DFT results

* HfZrNbN3 [P3m1]: r2SCAN (remark: doubtful: it includes the strain energy of another functional's geometry) enthalpy of formation -1.6 eV per atom
* W₅Co₃Pt₂ [P4/mmm, #123], strained +4.5% in shear between [001] and [100]: PBEsol near-Fermi-level density of states (DOS, window half-width ≈ 0.2 eV) 0.671 states/eV per atom
* LaTiAl₄ [P6/mmm, #191], +3% [112̄0] uniaxial strain: PW91 near-Fermi-level density of states (DOS, window half-width ≈ 0.2 eV) 0.648 states/eV per atom
* BaSrPb₂O₆ [Imm2, #44], strained +1.5% in shear between [100] and [010]: PBE0@PBE theoretical E_gap 1.5 eV
* CSi3 [R3m]: PBEsol ρ_calc 2.802 g/cm3, average distance from each atom to its closest neighbor 2.042 Å, cell length a 3.327 Å, unit-cell parameter c 35.71 Å, mean distance between the carbon site and the 4 closest atoms 1.975 Å
* Ba₂BiTaS₆ [Fm3̄m, #225], 4 GPa: rSCAN theoretical minimum vertical band gap 1.368 eV
* NiLiF₃ [Pm3̄m, #221]: PBEsol (remark: doubtful) enthalpy of formation -1.9 eV per atom
* In₆P₃As₂Sb [P3m1, #156], (0001) biaxial strain, ε = -1.5%: PBE0 theoretical minimum vertical band gap 0.457 eV
* In₂Ga₂Se₃Te [P3m1, #156], (0001) biaxial strain, ε = +1.5%: PBE+D3(BJ) energy difference ΔE with respect to the unstrained lattice 2.695 meV atom⁻¹, mean in-plane stress (negative in compression) 1.036 GPa
* ordered Si₀.₇₅Sn₀.₂₅ [P4̄m2, #115]: r2SCAN volume 23 Å³/atom
* Li₂PbO₃ [C2/c, #15]: PBEsol ρ_calc 6.968 g/cm3, average distance from each atom to its closest neighbor 2.155 Å, cell length a 5.389 Å, b lattice parameter 9.294 Å, unit-cell parameter c 5.464 Å, conventional unit cell angle β 110.4 °; vs expt.: a = 5.45, b = 9.26, c = 5.48 Å (on the paper's own axes)
* AsTe [Fm3̄m, #225], (111) biaxial strain, ε = +1%: PBEsol volume 25 Å³/atom
* Cs₂TlBiF₆ [Fm3̄m, #225]: LDA volume 22 Å³/atom; vs expt.: volume = 23.01 Å³/atom (diffraction)
* ZnSiN₂ [R3m, #160], same cell size and shape as ZnGeN₂: PET-MAD-S 1.6 (machine-learned potential) lowest zone-center optical phonon frequency (negative if imaginary) 184.2 cm-1
* hexagonal WO₃ [P6/mmm, #191]: PBE theoretical minimum vertical band gap 1.363 eV; vs expt.: WO3 (P21/c): smallest direct gap = 3.5 eV (direct optical gap, photoelectrochemical)
* TiAu [Pm-3m], on the lattice of TiPt: PBE (remark: doubtful) magnetic moment per atom 0.3 μ_B/atom
* ZrTi₂Mo₂N₅ [C2/m, #12], (001) biaxial strain, ε = -2%: PBE near-Fermi-level density of states (DOS, window half-width ≈ 0.2 eV) 0.448 states/eV per atom, energy difference ΔE with respect to the unstrained lattice 16.05 meV atom⁻¹, mean in-plane stress (negative in compression) -12.60 GPa
* NbW3S4Se4 [Pm], -1.5% uniaxial strain along [010]: GFN1-xTB (tight binding) near-Fermi-level density of states (DOS, window half-width ≈ 0.4 eV) 0.311 states/eV per atom, energy difference ΔE with respect to the unstrained lattice 1.921 meV atom⁻¹, stress along the uniaxial loading direction (positive for tension) -2.290 GPa
* Ta2NbW2C5 [R-3m]: PBE volume 11 Å³/atom
* AuCNS [P6₃mc, #186]: PBEsol enthalpy of formation 0.5 eV per atom
* InBN₂ [P3m1, #156]: revTPSS volume 11 Å³/atom
* CsCl-type CdAg, same cell size and shape as MgAg: PBE C44 55.97 GPa, VRH Poisson's ratio 0.393
* CdPbSSe [R3m, #160], (112̄0) biaxial strain, ε = +1%: PBEsol harmonic mean of the directional hole effective masses 0.412 m_e, energy difference ΔE with respect to the unstrained lattice 1.259 meV atom⁻¹, mean in-plane stress (negative in compression) 0.933 GPa
* MoCoIr [Imma, #74]: PBEsol enthalpy of formation 0.0 eV per atom
* FeCo₂Ni [P4/mmm, #123]: PBEsol cell length a 2.445 Å, unit-cell parameter c 7.077 Å, ρ_calc 9.124 g/cm3, average distance from each atom to its closest neighbor 2.445 Å, shortest Fe–X distance (X in the first shell) 2.445 Å, longest Fe–X distance (X = first-shell neighbor) 2.493 Å
* TaSiC2 [P3m1]: PET-OMat-S (machine-learned potential) C44 38.05 GPa, VRH Poisson's ratio 0.323, polycrystalline P-wave velocity 6.127 km/s, polycrystalline shear wave velocity 3.133 km/s, Debye temperature Θ_D from the average sound velocity 451.8 K
* Zn₂SnSiO₆ [R3, #146], (112̄0) biaxial strain, ε = +1%: r2SCAN conduction-band effective mass 0.27 m_e
* Na₂SrSnS₄ [I4̄2m, #121]: r2SCAN theoretical minimum vertical band gap 3.157 eV; vs expt.: Na2SrSnS4 (R3c): band gap = 3.12 eV (powder, optical absorption edge)
* Si7C [P-43m], +1% uniaxial strain along [001]: PET-OMAD-S (machine-learned potential) energy difference ΔE with respect to the unstrained lattice 0.651 meV atom⁻¹, stress along the uniaxial loading direction (positive for tension) 1.193 GPa
* MgCdSSe [P3m1, #156], same cell size and shape as MgZnSSe: PBE lowest zone-center optical phonon frequency (negative if imaginary) 34.50 cm-1
* InAlO₃ [Pm3̄m, #221]: PBE enthalpy of formation -1.8 eV per atom
* InGaPSb [Pmm2, #25], (001) biaxial strain, ε = -1%: PBE+D3(BJ) energy difference ΔE with respect to the unstrained lattice 1.646 meV atom⁻¹, mean in-plane stress (negative in compression) -0.870 GPa